First-principles data

Within r2SCAN, the (10-10) surface of Ti5In (P-62m) (4.4 Å thick film) is found to have an E_vac − EF of 3.4 eV.

Within PBEsol, the (110) surface of Mn2Ag2AsS6 (C2/m) (5.1 Å thick film) (remark: not the ground state) is found to have a net spin moment of 0.6 μB per atom.

AgFeS2 (I-42d) was studied in HSE06, where its computed max. energy gap near EF equals 1.869 eV, its computed HOMO-LUMO energy gap ΔEHL equals 1.869 eV and its largest local magnetic moment (spin contribution) equals 3.761 μB. In the lab, AgFeS2 (I-42d) shows a band gap of 0.88 eV (nanostructure, optical measurements on nanowire ensembles).

Neutral V(Sn) in PbSnSeTe (P2/m) (32-atom host supercell) was studied in HSE06, where its computed max. energy gap near EF equals 0.331 eV and its computed HOMO-LUMO energy gap ΔEHL equals 0.000 eV.

Within optB86b-vdW, the (11-20) surface of CaScB4 (P6/mmm) (9.5 Å thick film) is found to have a density of states within about 0.2 eV of the Fermi energy of 0.248 states/eV per atom.

Ba2Ag4BiAs3 (P-4m2) was studied in r²SCAN+SOC (remark: doubtful), where its density of states within about 0.4 eV of the Fermi energy equals 0.267 states/eV per atom.

Within PBEsol, ScPtGa (Pnma) is found to have a density of states within about 0.4 eV of the Fermi energy of 0.478 states/eV per atom.

The (100) surface of RbNa2TaSe4 (I-42m) (15.1 Å thick film) was studied in HSE06, where its computed Eg equals 2.8 eV.

The (10-11) surface of Ag4Sn2Se5 (R-3m) (3.6 Å thick film) was studied in r2SCAN, where its density of states within about 0.2 eV of the Fermi energy equals 0.613 states/eV per atom.

Within HSE06, S(O) (3-fold site) in Zn2WO4 (C2/c) (on 1 of 16 sublattice sites) is found to have a computed max. energy gap near EF of 1.708 eV and a computed HOMO-LUMO energy gap ΔEHL of 1.708 eV.

Within HSE06+D3(BJ), P(Te) (site 6 of 7) in ordered Zr0.75Ti0.25Se0.25Te1.75 (P3m1) (on 1 of 21 sublattice sites) is found to have a substitution energy E_sub of 0.9 eV.

The (110) surface of Y3Ag2In (P4/mmm) (5.1 Å thick film) was studied in r2SCAN, where its density of states within about 0.2 eV of the Fermi energy equals 1.323 states/eV per atom.

Within r2SCAN, TiPdIn (P-62m) (remark: doubtful) is found to have an incompressibility of 133 GPa.

Neutral V(Sb) (11-fold site) in Cs2Sb (Pnma) (48-atom host supercell) was studied in r²SCAN+rVV10 (remark: doubtful: the result may have an error that comes from the set-up or the analysis), where its largest local magnetic moment (spin contribution) equals 0.060 μB.

Within r²SCAN+D3(BJ), ordered WSe0.5Te1.5 (Pm) is found to have a formation energy per atom of -0.2 eV per atom.

The (010) surface of RbLiCd3O4 (Cm) (5.5 Å thick film) was studied in HSE06, where its ionization potential equals 5.3 eV.

The (010) surface of Sr2SbSnP (P21/m) (4.4 Å film) was studied in HISS, where its electron affinity (EA) equals 3.2 eV.

A neutral Nb-on-Au antisite in NbAu2 (I4/mmm) (27-atom cell, Nb-rich) was studied in r2SCAN, where its energy of formation equals -0.1 eV.

A neutral In vacancy (site 4 of 5) in Ba2AgIn7 (P-4m2) (30-atom cell) was studied in HSEsol (remark: doubtful: a label or description may not fit the structure that was computed), where its density of states within about 0.4 eV of the Fermi energy equals 0.369 states/eV per atom.

The (100) surface of HfTiCu3 (P4/nmm) (7.9 Å thick film) was studied in r2SCAN, where its density of states within about 0.2 eV of the Fermi energy equals 0.662 states/eV per atom.

Within r2SCAN, ordered Sc8Se0.5S0.5 (P-62m) is found to have a volume of 23 Å³ per atom.

TiSn3S8 (P2/m) was studied in PET-OMAD-S+D3(BJ) (machine-learned potential) (remark: doubtful: it relaxed to a cell whose proportions differ from the given one's by over 8%), where its incompressibility equals 47 GPa.

Within r2SCAN, Ca2RuRhO6 (C2/m) is found to have a net spin moment of 0.0 μB per atom.

Within r2SCAN, Mn(Mo) in NbMoCN (P-6m2) (on 1 of 8 sublattice sites) is found to have a unit cell dimension a of 2.946 Å, a unit cell dimension c of 11.34 Å, an average of the 6 shortest interatomic distances from the doping site of 2.152 Å and a change in cell volume per atom of -0.705 %.